Crystal	Symmetry	Functional	PBEsol volume at 300 K including vibrational effects [Å3/atom]	experiment
CaPd<sub>3</sub>P	Aea2, No. 41	PBEsol, at 300 K with vibrations	17.61	-
BaHgSbH	P3m1, No. 156	PBEsol, at 300 K with vibrations	25.25	-
SrCdBi<sub>2</sub>	I4/mmm, No. 139	PBEsol, at 300 K with vibrations	30.40	-
La<sub>3</sub>Se<sub>4</sub>	I-43d, No. 220	PBEsol, at 300 K with vibrations	25.94	volume 26.45 Å³/atom (diffraction)